Computed values

Compound & Space group & measured & Method & Volume per atom [Å³ per atom] \\
\hline
IrSe2 & #62 & volume = 19.35 Å³/atom (diffraction) & DFT-PBEsol & 19.4 \\
monoclinic CuF2 & P21/c & volume = 11.57 Å³/atom (diffraction) & DFT-r2SCAN & 11.5 \\
Y-211 (CuY2BaO5) & - & volume = 13.66 Å³/atom (293 K, diffraction) & DFT-PBE & 14.0 \\
SnCdP2 chalcopyrite & - & - & DFT-PBEsol & 25.0 \\